Computed values

[PBE] Sr2ZrVO6 (strontium zirconium vanadium oxide) (P4/mmm), +1.5% biaxial strain in the (001) plane: total magnetic moment per atom = 0.10 Bohr magnetons per atom
[PBE+U] EuMgSi (Pnma): lattice parameter a = 7.730 Å, b lattice parameter = 4.568 Å, c = 8.385 Å; vs experiment: a = 7.695, b = 4.55, c = 8.369 Å (Guinier powder X-ray diffraction, on the paper's own axes)